{"compound": "monoclinic ZrO2", "space_group": "P21/c", "method": "DFT-PBE", "volume [Å³/atom]": 12, "experiment": "volume 11.74 Å³/atom (diffraction)"}